Computed values

Within DFT-LDA, a nanosheet of carbon in R-3m (3L) (remark: doubtful) is found to have a work function of 4.52 eV. In experiments on C (P63/mmc), the work function is 4.8 eV (film, 7 layers, Kelvin probe force microscopy in ultra-high vacuum). Within DFT (PBE), the (11-20) surface of CHfNTi in R3m (film thickness 6.3 Å) is found to have a work function of 3.39 eV. A (110)-oriented film of tungsten disilicide (approximately 11 Å thick, with Mo on the outermost W sites) was studied in DFT (PBE), where its work function equals 4.08 eV. Within r2SCAN meta-GGA, a nanosheet of Se4SnV in P2/m (layer count 1) is found to have a work function of 5.78 eV. A (110)-oriented film of hafnium disilicide (approximately 11 Å thick, with Ti on the outermost Hf sites) was studied in DFT (PBEsol), where its work function equals 3.42 eV. Within DFT-LDA, a sheet of alpha-TiCl3 in R-3 (2 layers) is found to have a work function of 5.39 eV. Within DFT (PBEsol), the (010) surface of B2FeNi in P2_1/m (film thickness 6.0 Å) is found to have a work function of 5.35 eV. Within r2SCAN meta-GGA, the (001) surface of orthorhombic tungsten monoboride (film thickness 10.9 Å) is found to have a work function of 4.50 eV. The (100) surface of LaSbTe in P4/nmm (film thickness 6.6 Å) was studied in DFT (PBE), where its work function equals 4.26 eV. A (010)-oriented film of iron ditelluride (approximately 9 Å thick, with S on the outermost Te sites) was studied in DFT-LDA, where its work function equals 5.10 eV. A nanosheet of iron selenide was studied in DFT-LDA (remark: doubtful), where its work function equals 4.57 eV. Within r2SCAN meta-GGA, the (001) surface of MnP-type chromium phosphide (film thickness 8.8 Å) (remark: doubtful) is found to have a work function of 4.92 eV. Within r2SCAN meta-GGA, the (11-20) surface of copper chromium diselenide in R3m (film thickness 7.3 Å) is found to have a work function of 4.89 eV. The (010) surface of FeNiPd in Imm2 (film thickness 3.5 Å) was studied in DFT (PBEsol), where its work function equals 4.69 eV. The (001) surface of rocksalt lanthanum antimonide (film thickness 9.8 Å) was studied in DFT (PBEsol), where its work function equals 3.72 eV. Within DFT (PBE), the (111) surface of Cu3Au-type Pd3Sn (film thickness 9.3 Å) is found to have a work function of 4.72 eV. Within r2SCAN meta-GGA, the (001) surface of alpha-HgNa (film thickness 8.0 Å) is found to have a work function of 2.90 eV. Within DFT (PBEsol), the (110) surface of CoGeNiSi in Pmm2 (film thickness 4.4 Å) (remark: doubtful: the cells may differ in a second way, such as a distortion that only some of them made, so their differences needn't come from the stated change) is found to have a work function of 4.90 eV. The (010) surface of HfPdSi in Pnma (film thickness 5.8 Å) was studied in HSE06 hybrid DFT, where its work function equals 4.39 eV. Within DFT (PBEsol), the (010) surface of RuNiGeSi in Pmn21 (11.0 Å film) is found to have a work function of 4.62 eV. Within DFT (PBE), the (001) surface of MnP-type cobalt arsenide (film thickness 8.8 Å) is found to have a work function of 4.86 eV. Within r2SCAN meta-GGA, the (100) surface of GaAl2N2As in I-4m2 (10.1 Å film) is found to have a work function of 3.55 eV. The (111) surface of fcc zirconium (film thickness 12.9 Å) was studied in DFT (PBEsol), where its work function equals 4.33 eV. When Zr (P63/mmc) is measured, the work function is 3.95 eV (photoelectric yield). Within DFT (PBEsol), the (0001) surface of Cu3Sn in P6_3/mmc (film thickness 8.5 Å) is found to have a work function of 4.54 eV. The (100) surface of alpha-PtTi (film thickness 11.6 Å) was studied in r2SCAN meta-GGA, where its work function equals 4.26 eV. The (100) surface of TiVCo2Si2 in Pmn21 (7.2 Å film) was studied in DFT-LDA, where its work function equals 4.74 eV. Within DFT (PBEsol), the (110) surface of fluorite-type cobalt disilicide (film thickness 3.8 Å) is found to have a work function of 4.85 eV. Experiment gives CoSi2 (Fm-3m) a work function of 4.55 eV (polycrystal). The (100) surface of Ag2Y in I4/mmm (film thickness 7.3 Å) was studied in PW91, where its work function equals 3.39 eV. The (100) surface of D022 vanadium trialuminide (film thickness 5.7 Å) was studied in r2SCAN meta-GGA (remark: doubtful), where its work function equals 4.46 eV. The (100) surface of Pb2SnSe3 in Immm (6.4 Å film) was studied in DFT (PBE) (remark: doubtful), where its work function equals 4.26 eV. The (010) surface of Ni2AuAg in C2/m (6.9 Å film) was studied in DFT-LDA, where its work function equals 4.83 eV. The (100) surface of orthorhombic nickel monosilicide in Pnma (film thickness 5.1 Å) was studied in DFT (PBE), where its work function equals 4.81 eV. When NiSi (Pnma) is measured, the work function is 4.82 eV.